Simulation summary

[PBE] 2H-ScCuO2 (P63/mmc, No. 194), under biaxial strain of +2.4% in the (10-10) plane: volume = 13.4 Å³/atom [measured: unstrained ScCuO2 (P63/mmc): volume 12.79 Å³/atom (250 K, diffraction)]
[rev-vdW-DF2] NiN6H12O4 (C2/m, No. 12): largest spin moment on one atom = 1.448 μB